Calculated properties

Crystal	Space group	Method	Result	lab value
LaWB4	Pbam, No. 55	r²SCAN	dω/dP of the highest-frequency Γ-point mode 4.15 cm⁻¹ per GPa; −∂ln ω/∂ln V of the highest-frequency phonon at Γ 0.99; pressure derivative of the highest Raman-active phonon frequency 4.15 cm⁻¹ per GPa; minimum Grüneisen parameter of zone-center modes above 50 cm⁻¹ 0.83; B (hydrostatic compression) 202 GPa; ω_max(Γ) without LO-TO splitting 850 cm⁻¹	-
V2O5	P21/c, No. 14	r2SCAN+U	dω/dP of the highest-frequency Γ-point mode -2.27 cm⁻¹ per GPa; −∂ln ω/∂ln V of the highest-frequency phonon at Γ -0.04; pressure derivative of the highest Raman-active phonon frequency -2.27 cm⁻¹ per GPa; minimum Grüneisen parameter of zone-center modes above 50 cm⁻¹ -0.47; B (hydrostatic compression) 21 GPa; ω_max(Γ) without LO-TO splitting 1080 cm⁻¹	V2O5 (Pmmn): highest zone-centre phonon 992 cm⁻¹ (Raman spectroscopy)
MgSnTe2	P63mc	r2SCAN+rVV10	dω/dP of the highest-frequency Γ-point mode 5.84 cm⁻¹ per GPa; −∂ln ω/∂ln V of the highest-frequency phonon at Γ 1.16; pressure derivative of the highest Raman-active phonon frequency 6.09 cm⁻¹ per GPa; minimum Grüneisen parameter of zone-center modes above 50 cm⁻¹ 1.16; B (hydrostatic compression) 48 GPa; ω_max(Γ) without LO-TO splitting 240 cm⁻¹	-
YHfOF5	Pmc21	r²SCAN	dω/dP of the highest-frequency Γ-point mode -2.34 cm⁻¹ per GPa; −∂ln ω/∂ln V of the highest-frequency phonon at Γ -0.26; dω/dP of the highest-frequency Raman mode -2.34 cm⁻¹ per GPa; minimum Grüneisen parameter of zone-center modes above 50 cm⁻¹ -0.26; B (hydrostatic compression) 95 GPa; ω_max(Γ) without LO-TO splitting 851 cm⁻¹	-
CuGa2O4	I41/amd, No. 141	r2SCAN+U	dω/dP of the highest-frequency Γ-point mode 4.73 cm⁻¹ per GPa; −∂ln ω/∂ln V of the highest-frequency phonon at Γ 1.24; pressure derivative of the highest Raman-active phonon frequency 4.73 cm⁻¹ per GPa; minimum Grüneisen parameter of zone-center modes above 50 cm⁻¹ -0.60; B (hydrostatic compression) 183 GPa; ω_max(Γ) without LO-TO splitting 700 cm⁻¹	-
Mo5Ge3	I4/mcm, No. 140	r²SCAN	dω/dP of the highest-frequency Γ-point mode 2.84 cm⁻¹ per GPa; −∂ln ω/∂ln V of the highest-frequency phonon at Γ 2.01; pressure derivative of the highest Raman-active phonon frequency 2.59 cm⁻¹ per GPa; minimum Grüneisen parameter of zone-center modes above 50 cm⁻¹ 1.28; B (hydrostatic compression) 230 GPa; ω_max(Γ) without LO-TO splitting 326 cm⁻¹	-
TiRh2Pt5BeSi	I4mm, No. 107	r²SCAN	dω/dP of the highest-frequency Γ-point mode 4.20 cm⁻¹ per GPa; −∂ln ω/∂ln V of the highest-frequency phonon at Γ 2.07; pressure derivative of the highest Raman-active phonon frequency 4.20 cm⁻¹ per GPa; minimum Grüneisen parameter of zone-center modes above 50 cm⁻¹ 1.66; B (hydrostatic compression) 232 GPa; ω_max(Γ) without LO-TO splitting 471 cm⁻¹	-
Rh4BeSi2	Pnma, No. 62	r²SCAN	dω/dP of the highest-frequency Γ-point mode 3.21 cm⁻¹ per GPa; −∂ln ω/∂ln V of the highest-frequency phonon at Γ 1.67; pressure derivative of the highest Raman-active phonon frequency 3.22 cm⁻¹ per GPa; minimum Grüneisen parameter of zone-center modes above 50 cm⁻¹ 1.16; B (hydrostatic compression) 230 GPa; ω_max(Γ) without LO-TO splitting 441 cm⁻¹	-
YTiOF5	I4mm, No. 107	r²SCAN	dω/dP of the highest-frequency Γ-point mode 6.35 cm⁻¹ per GPa; −∂ln ω/∂ln V of the highest-frequency phonon at Γ 0.65; dω/dP of the highest-frequency Raman mode 6.35 cm⁻¹ per GPa; minimum Grüneisen parameter of zone-center modes above 50 cm⁻¹ -3.01; B (hydrostatic compression) 93 GPa; ω_max(Γ) without LO-TO splitting 909 cm⁻¹	-
BaBeGe	P63/mmc	PBEsol	dω/dP of the highest-frequency Γ-point mode 13.16 cm⁻¹ per GPa; −∂ln ω/∂ln V of the highest-frequency phonon at Γ 1.83; pressure derivative of the highest Raman-active phonon frequency 14.51 cm⁻¹ per GPa; minimum Grüneisen parameter of zone-center modes above 50 cm⁻¹ 0.41; B (hydrostatic compression) 49 GPa; ω_max(Γ) without LO-TO splitting 351 cm⁻¹	-
CoNiSi4	P4/mmm, No. 123	PBEsol	dω/dP of the highest-frequency Γ-point mode 4.20 cm⁻¹ per GPa; −∂ln ω/∂ln V of the highest-frequency phonon at Γ 1.76; pressure derivative of the highest Raman-active phonon frequency 4.20 cm⁻¹ per GPa; minimum Grüneisen parameter of zone-center modes above 50 cm⁻¹ 1.47; B (hydrostatic compression) 182 GPa; ω_max(Γ) without LO-TO splitting 435 cm⁻¹	-